| Crystal | Symmetry | System | Functional | Remark | Result | experimental value |
|---|---|---|---|---|---|---|
| Cu3CdZn2S6 | P3m1 | - | LDA | - | calculated energy band gap 0.00 eV | - |
| Sn₂AgAlSr | I4̄m2, tetragonal | - | PBEsol+D3(BJ) | - | formation enthalpy -0.35 eV/atom | - |
| ordered Hf₀.₅Zr₀.₅VGe | P4mm, tetragonal | - | vdW-DF2 | - | average DOS within approximately ±0.4 eV of the Fermi level 0.547 states/eV per atom; ΔE_mix vs. P4/nmm HfVGe and P4/nmm ZrVGe 0.620 meV atom⁻¹ | - |
| As₄O₇ | P1̄, triclinic | - | LDA | - | mean atomic volume 12.0 Å³/atom | - |
| SnMgS₃ | Pnma, orthorhombic | - | vdW-DF2 | doubtful: it relaxed to a cell whose proportions differ from the given one's by over 8% | mean atomic volume 23.2 Å³/atom | - |
| FeTi | R-3m | - | r²SCAN | - | cell parameter a 4.157 angstrom; c 5.090 angstrom; ρ 6.783 g/cm³; nearest-neighbor distance averaged over all atoms 2.545 angstrom; mean separation ⟨d⟩ between titanium and its 8 closest neighbors 2.545 angstrom | FeTi (Pm-3m): density 6.5 g/cm³ (298 K, as-cast) |
| PbRbSbBr₆ | P312, trigonal | - | GGA-PBEsol | - | CBM effective mass 0.59 m0 | - |
| AgCu | P4/nmm, tetragonal | - | PET-MAD-S 1.6 (machine-learned potential) | - | formation enthalpy 0.08 eV/atom | - |
| W2MoS6 | Cm | -1.2% biaxial strain in the (001) plane | r2SCAN+D3(BJ) | - | lowest zone-center optical phonon frequency (negative if imaginary) 112.3 cm-1 | - |
| MgGeP₂O₈ | C2/m, monoclinic | +2% axial strain along [001] at fixed cross-section | GGA-PBEsol | - | static relative permittivity 9.9 | - |
| Ga₄CdP₄Se | R3m, rhombohedral | - | GGA-PBEsol | - | calculated energy band gap 1.19 eV | - |
| Ga₃In₃S₃Te₂Se | P31m, trigonal | - | r2SCAN+D3(BJ) | - | cell parameter a 6.764 angstrom; c 8.317 angstrom; ρ 4.959 g/cm³; nearest-neighbor distance averaged over all atoms 2.543 angstrom | - |
| Al₃NAs₂ | I4̄m2, tetragonal | (001) biaxial strain, ε = +3% | GW (G0W0 from r2SCAN) | - | calculated energy band gap 1.62 eV | - |
| BiYMg₂O₆ | R3, rhombohedral | - | GGA-PBEsol | - | bulk elastic modulus 127 GPa | - |
| 3R-tungsten disulfide | R3m, rhombohedral | under +1.5% shear between [11̄00] and [112̄0] | rev-vdW-DF2 | doubtful: two programs disagree under rev-vdW-DF2 | κL,c(300 K) 3.208 W/m-K | unstrained WS2 (P63/mmc): thermal conductivity 2.9 W/(m K) (along c, 295 K, frequency-domain thermoreflectance) |
| CdRbPBr₃Cl₃ | P1, triclinic | - | HSE | - | calculated Eg^dir 3.699 eV | - |
| ZnIrBa₂O₆ | Fm3̄m, cubic | - | LDA | not the ground state | average DOS within approximately ±0.2 eV of the Fermi level 0.670 states/eV per atom; spin polarisation near the Fermi level 17.26 %; maximum spin magnetic moment on a single atom 0.898 Bohr magnetons | - |
| MoTaSi₃C₅ | R3m, rhombohedral | - | GGA-PBEsol | - | mean atomic volume 11.5 Å³/atom | - |
| L12 Ni3Pd | Pm-3m | - | LDA | - | mean atomic volume 11.2 Å³/atom | - |
| ZrTiSi2 | Amm2 | - | SG4 | - | mean atomic volume 16.0 Å³/atom | - |
| CdHg2Zn2Te5 | R3m | - | GGA-PBEsol | - | formation enthalpy -0.27 eV/atom | - |
| AlIrTaLi | F4̄3m, cubic | pressurized to 8 GPa | GGA-PBEsol | - | lowest zone-center optical phonon frequency (negative if imaginary) 187.3 cm-1; double refraction (ne − no) 0.000 | - |
| ordered K₃AuI₀.₅Br₁.₅ | C2, monoclinic | - | GGA-PBEsol | - | calculated Eg^dir 3.406 eV | - |
| gold(I) sulfide (Au₂S) | Pn3̄m, cubic | pressurized to 4 GPa | PET-OMAD-S+D3(BJ) (machine-learned potential) | - | mean atomic volume 22.2 Å³/atom | Au2S (Pn-3m) at ambient pressure: volume 21.09 Å³/atom (diffraction) |
| ordered Mg₀.₅Zn₀.₅O | P4/mmm, tetragonal | pressurized to 5 GPa | PBEsol+D3 | - | mean atomic volume 9.1 Å³/atom | - |
| GeSi₈C | R3m, rhombohedral | - | HSE | - | bulk elastic modulus 103 GPa | - |
| ZnNiMg₂ | Fm3̄m, cubic | - | HSE | - | average DOS within approximately ±0.2 eV of the Fermi level 0.294 states/eV per atom; Fermi-surface average of vF 11.21 10⁵ m/s; GH 34.71 GPa; E_VRH 89.76 GPa; elastic constant C11 89.69 GPa; elastic constant C12 63.66 GPa | - |
| Li3Ti3Ir3SnSi2 | Imm2 | - | PET-OMAD-S (machine-learned potential) | without LO-TO splitting | maximum zone-center phonon frequency (no LO-TO splitting) 478 cm-1 | - |
| scandium antimonide (ScSb) | P6₃/mmc, hexagonal | pressurized to 0.5 GPa | r²SCAN | - | phonon-limited basal-plane resistivity at 300 K 18.80 μΩ-cm; ρph(300 K) along c 30.46 μΩ-cm; electron-phonon mass enhancement parameter λ 0.084; conduction-electron mean free path at 300 K 27.51 nm | - |
| ordered K₀.₅Li₀.₅BeBi | P3̄m1, trigonal | - | PET-MAD-S 1.6 (machine-learned potential) | - | mean atomic volume 23.4 Å³/atom | - |
| Ba2CuPtGe6 | Amm2 | - | GGA-PBEsol | - | lowest zone-center optical phonon frequency (negative if imaginary) 81.49 cm-1 | - |
| CdPdInBa | R3m, rhombohedral | - | HSEsol | without LO-TO splitting | maximum zone-center phonon frequency (no LO-TO splitting) 157 cm-1 | - |